Calculated properties

Ti (titanium) [Fm-3m] by CHGNet 0.3.0 (machine-learned potential) → volume per atom 17 Å3/atom [experimental value: Ti (P63/mmc): volume = 17.64 Å³/atom (diffraction)]
TiWRuAl [F-43m] by DFT-LDA → density of states N(E) averaged over approximately EF ± 0.2 eV 1.034 states/eV per atom, average Fermi velocity 3.600 10⁵ m/s